Simulation summary

rev-vdW-DF2 gives Ag2As2SnS6 in P-3, trigonal (remark: doubtful: it relaxed to a cell whose proportions differ from the given one's by over 8%) a formation energy of -0.27 eV per atom.
r2SCAN gives IrNiSi2 in Pmm2, orthorhombic (+2% biaxial (001) strain at constant perpendicular cell length) a density of electronic states g(E) within roughly 0.2 eV on either side of the Fermi level of 0.282 states/eV per atom and an average electron speed at the Fermi level of 5.528 10⁵ m/s.
SevenNet-0 (machine-learned potential) gives hexagonal WO3 in P6/mmm a mean atomic volume of 15.7 Å3/atom. As measured, WO3 (P6/mmm) has a volume of 14.99 Å³/atom (diffraction).
PBE0@PBE predicts that MgZnO2 in Pmn2_1, orthorhombic has a calculated minimum direct band gap of 4.175 eV. In experiments on MgZnO2 (alloy, P63mc), the band gap is 4.5 eV (film).
PBE+U gives Gd2RuGa3 in P63/mmc a mean atomic volume of 19.4 Å3/atom.
MEAM (force field) gives Fe2CoNi in Pmma, orthorhombic a lowest zone-center optical phonon frequency (negative if imaginary) of -36.51 cm^-1.
PBEsol gives Ag3Cu5O4 in Cm (-0.8% uniaxial strain along [001]) a mean atomic volume of 14.1 Å3/atom.
vdW-DF-cx gives CsGeClI2 in Pmm2, orthorhombic an electron effective mass m* of 0.12 m_e.
LDA gives Ca2NCl in P-3m1, trigonal a formation energy of -2.01 eV per atom.
PET-OMat-S (machine-learned potential) predicts that InAlN2 in R3m has a mean atomic volume of 13.2 Å3/atom.
r2SCAN gives In6ClBr5 in C2/m, monoclinic a calculated minimum direct band gap of 1.319 eV.
PBEsol predicts that GaAlO3 in P2_1, monoclinic (under uniaxial strain of -0.75% in the [100] direction) has an electron effective mass m* of 0.41 m_e.
PBEsol predicts that CoNi in P4/mmm (-0.75% biaxial strain in the (001) plane) has a density of electronic states g(E) within roughly 0.2 eV on either side of the Fermi level of 1.181 states/eV per atom, a spin polarization near the Fermi level of -72.39 %, a largest atomic spin magnetic moment of 1.638 μB, a strain-induced change in total energy of 1.160 meV/atom and a half-trace of the in-plane stress tensor (compression negative) of -2.270 GPa. As measured, unstrained CoNi (Fm-3m) has an ordered moment of 1.8 μB (for Co, neutron diffraction).
optB88-vdW gives GeSc2Te4 in R3m, rhombohedral a mean atomic volume of 30.4 Å3/atom.
r2SCAN gives MgInAlO4 in R3m, rhombohedral a formation energy of -2.67 eV per atom.
PBEsol predicts that ScCd3 in Fm-3m, cubic (at 3 GPa) has a calculated bandgap energy of 0.00 eV.